Computed values

V5S8 (C2/m), P substituting for V (site 1 of 3), 5% P by r²SCAN → lattice constant a 11.37 Å, lattice constant b 6.870 Å, lattice constant c 8.054 Å, mean distance from the doped site to its 6 nearest neighbours 2.475 Å, change in volume per atom 4.162 %
monoclinic WP2 by SOGGA → density of states within about 0.4 eV of the Fermi level 0.320 states/eV per atom
Rh2S3 (Pbcn), (010) surface, 6.0 Å film by MACE-MPA-0 (machine-learned potential) → surface energy 0.8 J/m²
tetragonal Li2CdSiS4 (I-4, No. 82) by DFT-LDA → calculated band gap 3.0 eV; vs experimental value: Li2CdSiS4 (Pmn21): band gap 3.76 eV
Pb4O7Br (P1), middle pair by r2SCAN+D3(BJ) (remark: doubtful: it includes the strain energy of another functional's geometry) → interaction energy of the pair (negative for attraction) -0.039 eV
wurtzite ZnS (P63mc), Re substituting for Zn, 1 in 24 by SOGGA (remark: doubtful: it includes the strain energy of another functional's geometry) → substitution energy 5.1 eV
tetragonal La4Ni3O8 (I4/mmm, No. 139), Cr_{Ni} (site 1 of 2), 1 out of 6 by r²SCAN → lattice constant a 3.978 Å, lattice constant c 26.11 Å, mean distance from the doped site to its 4 nearest neighbours 1.971 Å, change in volume per atom 1.599 %
monoclinic Ag4TeSeS4 (Cm, No. 8) by PET-OMat-S (machine-learned potential) → volume 20 Å³ per atom
orthorhombic BaCaZnSe3 (Cmcm, No. 63) by HSE → calculated widest gap near the Fermi level 2.770 eV, calculated gap between filled and empty levels 2.770 eV
Bi3SbP4S4 (P1) by r2SCAN+D3(BJ) → electron effective mass 0.24 electron masses
TiMn2S6, Vac_{S}⁰ (next to 2 Mn and 1 Ti) in a sheet, calculated in a cell of 27 atoms by GGA-PBEsol (remark: doubtful: the moment doesn't fit the electron count, so bands are partly filled on this k-mesh) → density of states within about 0.4 eV of the Fermi level 0.435 states/eV per atom, spin polarisation near the Fermi level -21.87 %, net spin moment of the cell 14.35 μB, largest spin moment on one atom 2.618 μB
monoclinic HgZn2SSe2 (Cm, No. 8) by GGA-PBEsol → transverse speed of sound in a polycrystal 1.971 km/s, elastic Debye temperature 231.0 K